{"formula": "orthorhombic ordered HfVSi₀.₅Ge₀.₅", "sg": "Fmm2, orthorhombic", "xc": "MS1", "density of electronic states g(E) within roughly 0.4 eV on either side of the Fermi level [states/eV per atom]": 0.537}
{"formula": "trigonal ordered Al₀.₈₇₅In₀.₁₂₅As", "sg": "P3̄m1, trigonal", "case": "at the lattice parameters of Al₇InP₈", "xc": "r²SCAN", "density of electronic states g(E) within roughly 0.4 eV on either side of the Fermi level [states/eV per atom]": 0.171}
{"formula": "RePd12", "sg": "Im-3", "xc": "r²SCAN", "density of electronic states g(E) within roughly 0.4 eV on either side of the Fermi level [states/eV per atom]": 1.116, "isotropic shear modulus μ (Hill approximation) [GPa]": 54.64, "E_VRH [GPa]": 148.6, "C11 [GPa]": 255.9, "C12 [GPa]": 137.2, "C44 [GPa]": 51.70}
{"formula": "trigonal Nb₃Fe₈Zn intermetallic", "sg": "P3m1, trigonal", "xc": "SCAN+rVV10", "remark": "not the ground state", "density of electronic states g(E) within roughly 0.4 eV on either side of the Fermi level [states/eV per atom]": 0.782, "spin polarization around the Fermi energy [%]": -9.61, "highest spin magnetic moment among all atomic sites [μ_B]": 2.051}
{"formula": "orthorhombic calcium cobalt copper oxide Ca₂CoCuO₄", "sg": "Immm, orthorhombic", "case": "Immm ordering, 100% unlike pairs", "xc": "BEEF-vdW", "density of electronic states g(E) within roughly 0.4 eV on either side of the Fermi level [states/eV per atom]": 0.503, "spin polarization around the Fermi energy [%]": -76.91, "highest spin magnetic moment among all atomic sites [μ_B]": 2.325}
{"formula": "Ga", "sg": "R-3m", "case": "-2.25% biaxial strain in the (0001) plane", "xc": "GGA-PBEsol", "density of electronic states g(E) within roughly 0.4 eV on either side of the Fermi level [states/eV per atom]": 0.261, "⟨σ∥⟩ (tension positive) [GPa]": -2.789}
{"formula": "La2Co2SiGeP2", "sg": "P21/m", "case": "spins ferromagnetic", "xc": "HISS", "density of electronic states g(E) within roughly 0.4 eV on either side of the Fermi level [states/eV per atom]": 0.277, "spin polarization around the Fermi energy [%]": 25.68, "highest spin magnetic moment among all atomic sites [μ_B]": 1.753}
{"formula": "trigonal MoAl₅ intermetallic", "sg": "P321, trigonal", "xc": "OFR2", "density of electronic states g(E) within roughly 0.4 eV on either side of the Fermi level [states/eV per atom]": 0.235}
{"formula": "CrTa4ZrB6", "sg": "P2/m", "xc": "HSE", "density of electronic states g(E) within roughly 0.4 eV on either side of the Fermi level [states/eV per atom]": 0.195}
{"formula": "tetragonal Pd₄CuNiIn₆ intermetallic", "sg": "I4/mmm, tetragonal", "xc": "AM05", "density of electronic states g(E) within roughly 0.4 eV on either side of the Fermi level [states/eV per atom]": 0.316}
{"formula": "triclinic Rh₄Au₂Ni₅ intermetallic", "sg": "P1̄, triclinic", "case": "at the lattice parameters of Co₂Rh₄Ni₅", "xc": "DFT-LDA", "density of electronic states g(E) within roughly 0.4 eV on either side of the Fermi level [states/eV per atom]": 1.556, "highest spin magnetic moment among all atomic sites [μ_B]": 0.002}
{"formula": "trigonal ordered PtSe₁.₂Te₀.₈", "sg": "P3̄m1, trigonal", "xc": "r²SCAN", "density of electronic states g(E) within roughly 0.4 eV on either side of the Fermi level [states/eV per atom]": 0.335}
{"formula": "orthorhombic CaZn intermetallic", "sg": "Cmcm, orthorhombic", "xc": "TPSS", "density of electronic states g(E) within roughly 0.4 eV on either side of the Fermi level [states/eV per atom]": 0.766}
{"formula": "tetragonal zinc vanadium oxide ZnV₂O₄", "sg": "I4₁/amd, tetragonal", "observed": "ordered moment 0.65 μB (for V, 1.8 K, neutron powder diffraction)", "xc": "BEEF-vdW", "density of electronic states g(E) within roughly 0.4 eV on either side of the Fermi level [states/eV per atom]": 0.592, "highest spin magnetic moment among all atomic sites [μ_B]": 1.621}
{"formula": "LuVO3", "sg": "Pnma", "observed": "ordered moment 1.2 μB (single crystal, for V, single-crystal neutron diffraction and spherical neutron polarimetry)", "xc": "GGA-PBEsol", "density of electronic states g(E) within roughly 0.4 eV on either side of the Fermi level [states/eV per atom]": 0.477, "spin polarization around the Fermi energy [%]": 98.47, "highest spin magnetic moment among all atomic sites [μ_B]": 1.780}
{"formula": "orthorhombic Au₃F₈Te", "sg": "C222, orthorhombic", "xc": "r2SCAN-L", "density of electronic states g(E) within roughly 0.4 eV on either side of the Fermi level [states/eV per atom]": 0.522}